Computed values

PBEsol predicts that MoSi7C8 (space group R3m, No. 160) has a volume of 10.6 Å³ per atom.
PBEsol predicts that cubic perovskite CaMoO3 (space group Pm-3m) has a volume of 11.9 Å³ per atom. As measured, CaMoO3 (Pnma) has a volume of 11.84 Å³/atom (diffraction).
PBEsol predicts that SnPbSeTe (space group Pm, No. 6) has a volume of 30.4 Å³ per atom.
MACE-MPA-0+D3(BJ) (machine-learned potential) gives monoclinic lithium zirconate (+3% equibiaxial strain in (001)) a volume of 10.6 Å³ per atom.
MACE-MPA-0 (machine-learned potential) gives Ti3Al (space group P63/mmc) (-1.5% biaxial strain in the (0001) plane) a volume of 16.3 Å³ per atom. When unstrained Ti3Al (P63/mmc) is measured, the volume is 16.72 Å³/atom (300 K, diffraction).
MACE-MPA-0 (machine-learned potential) gives Ruddlesden-Popper Sr2MoO4 a volume of 14.8 Å³ per atom.
PBEsol predicts that Li4SrSe2I2 (space group P4/mmm, No. 123) has a volume of 27.4 Å³ per atom.
MACE-MPA-0 (machine-learned potential) predicts that GeSi2C2Sn (space group Imm2, No. 44) (+0.5% [010] uniaxial strain) has a volume of 15.3 Å³ per atom.
LDA gives lead titanate (space group R3m, No. 160) a volume of 11.9 Å³ per atom. Measurements on PbTiO3 (P4mm) find a volume of 12.66 Å³/atom (90 K, diffraction).
rigid-ion Morse (force field) gives Sr2ZrSnO6 (space group I4/m, No. 87) a volume of 13.7 Å³ per atom.
TPSS predicts that zinc blende Sn0.5Ge0.5 has a volume of 29.6 Å³ per atom.
PET-OMAD-S (machine-learned potential) predicts that ordered Cs0.5K0.5I (space group R-3m, No. 166) (under 2 GPa pressure) has a volume of 42.7 Å³ per atom.
optB88-vdW gives Co (space group Fm-3m) a volume of 10.8 Å³ per atom. In experiments on it, the volume is 11.13 Å³/atom (291 K, diffraction).
vdW-DF predicts that PbGe2SnTe5 (space group P3m1, No. 156) has a volume of 35.3 Å³ per atom.
PBE+D3 predicts that KRbAu2O4 (space group Amm2, No. 38) (-3% equibiaxial strain in (001)) (remark: doubtful: it relaxed to a cell whose proportions differ from the given one's by over 8%) has a volume of 19.2 Å³ per atom.
EAM (force field) gives Mg2Ni (space group Fm-3m, No. 225) a volume of 22.2 Å³ per atom. When Mg2Ni (P6222) is measured, the volume is 17.17 Å³/atom (diffraction).
MEAM (force field) gives MnFeCoNi5 (space group Pmm2, No. 25) a volume of 11.3 Å³ per atom.
LDA predicts that CsPt2Se3 (space group R-3m, No. 166) (+2% equibiaxial strain in (10-10)) has a volume of 27.7 Å³ per atom.
SevenNet-l3i5+D3(BJ) (machine-learned potential) predicts that copper cadmium germanium selenide (space group I-42m, No. 121) has a volume of 22.9 Å³ per atom.
PBE gives TiWN2 (space group R-3m) (at 3 GPa) a volume of 9.8 Å³ per atom.
r2SCAN+D3(BJ) gives HfSn2S5Se (space group P3m1, No. 156) a volume of 23.3 Å³ per atom.
PBEsol gives beta-Li3N (space group P63/mmc) a volume of 8.4 Å³ per atom. When Li3N (P6/mmm) is measured, the volume is 11.36 Å³/atom (diffraction).
GFN1-xTB (tight binding) predicts that 4H-silicon has a volume of 22.0 Å³ per atom. In the lab, Si (Fd-3m) shows a volume of 20.02 Å³/atom (298 K, diffraction).
rev-vdW-DF2 gives V2WMoTe8 (space group P3m1, No. 156) (-1% equibiaxial strain in (0001)) a volume of 24.9 Å³ per atom.
SCAN predicts that body-centered tetragonal indium has a volume of 26.2 Å³ per atom. Experiment gives it a volume of 25.49 Å³/atom (diffraction).
r2SCAN gives SbP4TaO10 (space group Pc, No. 7) a volume of 14.6 Å³ per atom.
PBE gives HfZr3V2N6 (space group P-3m1, No. 164) (remark: doubtful) a volume of 11.3 Å³ per atom.
PBEsol gives BaSrIrO4 (space group I4mm, No. 107) (+1.2% equibiaxial strain in (001)) a volume of 14.5 Å³ per atom.
PBEsol predicts that YInN2 (space group P3m1, No. 156) has a volume of 13.4 Å³ per atom.
PET-OMAD-S (machine-learned potential) gives Ge2HfSiN4O2 (space group P1, No. 1) (-1% [010] uniaxial strain) a volume of 14.6 Å³ per atom.
PET-MAD-S 1.6 (machine-learned potential) gives HgZn4S5 (space group R3m) a volume of 20.8 Å³ per atom.
PET-OMat-S (machine-learned potential) predicts that ordered Sn0.25Si0.75O2 (space group C2/m, No. 12) has a volume of 9.1 Å³ per atom.